DFT results

HSE12s+SOC run on zirconium gold arsenide Zr2AuAs4 (P-4m2), on the lattice of Zr2CuAs4 finished: DOS within ~0.2 eV of EF = 0.178 states/eV per atom
Stillinger-Weber (force field) run on HgTe (F-43m), +1.2% biaxial strain in the (001) plane (remark: without LO-TO splitting) finished: ω_max(Γ) = 170 cm⁻¹; vs experiment: HgTe (zinc blende, F-43m): highest zone-centre phonon = 116 cm⁻¹ (film, 1.5 K, resonant Raman scattering)